Relaxed structures from a DFT study of InSb (F-43m) with Be on 3.12% of the In sites (4.5×10²⁰ cm⁻³); periodic array of neutral dopants, at the undoped r2SCAN+rVV10 lattice

They can include metastable forms, forms that only their symmetry keeps from distorting, and reference structures, such as a clean host or a free molecule. Many lattices were held, and may come from another functional.

A doped cell (1 Be, 31 In and 32 Sb atoms), relaxed in r2SCAN on the undoped crystal's lattice:
64
Lattice="13.0415 0 0 0 13.0415 0 0 0 13.0415" pbc="T T T"
In 3.19 3.187 0.031
In 9.852 9.849 0.032
Sb 1.454 1.45 1.453
Sb 11.59 11.584 1.452
Sb 8.164 1.626 1.627
Sb 4.866 4.862 1.614
Sb 11.414 4.876 1.626
Sb 1.63 8.162 1.627
Sb 8.177 8.174 1.614
Sb 4.879 11.411 1.627
In 3.192 0.03 3.189
In 0.032 3.188 3.188
In 13.012 9.849 3.19
In 9.852 13.007 3.187
In 6.519 3.253 3.254
In 3.257 6.515 3.253
In 9.788 6.523 3.253
In 6.525 9.785 3.254
Sb 4.866 1.614 4.864
Sb 11.413 1.626 4.875
Sb 1.616 4.863 4.863
Sb 8.155 4.886 4.886
Sb 4.89 8.151 4.888
Sb 11.428 8.174 4.864
Sb 1.63 11.411 4.876
Sb 8.179 11.424 4.864
In 6.523 -0.001 6.519
In 3.255 3.252 6.516
In 9.788 3.253 6.523
In 0.002 6.518 6.52
In 6.524 6.519 6.519
In 3.257 9.785 6.523
In 9.789 9.785 6.517
In 0.001 13.04 6.519
Sb 1.629 1.626 8.163
Sb 8.178 1.614 8.175
Sb 4.89 4.887 8.151
Sb 11.428 4.863 8.175
Sb 1.616 8.174 8.176
Sb 8.155 8.151 8.152
Sb 4.868 11.425 8.175
Sb 11.416 11.411 8.163
In 9.853 0.029 9.849
In 6.525 3.252 9.785
In 3.257 6.522 9.785
In 9.79 6.516 9.786
In 6.518 9.784 9.786
In 3.191 13.007 9.849
In 13.011 3.188 9.851
In 0.035 9.85 9.852
Sb 4.878 1.626 11.411
Sb 1.63 4.875 11.411
Sb 8.178 4.864 11.425
Sb 4.865 8.175 11.426
Sb 11.415 8.163 11.413
Sb 8.165 11.411 11.412
Sb 11.589 1.452 11.587
Sb 1.455 11.588 11.587
In 9.852 3.188 13.008
In 0.002 6.518 13.039
In 6.521 6.519 13.04
In 3.189 9.851 13.008
Be 0.001 13.039 13.039
In 6.521 13.039 13.039
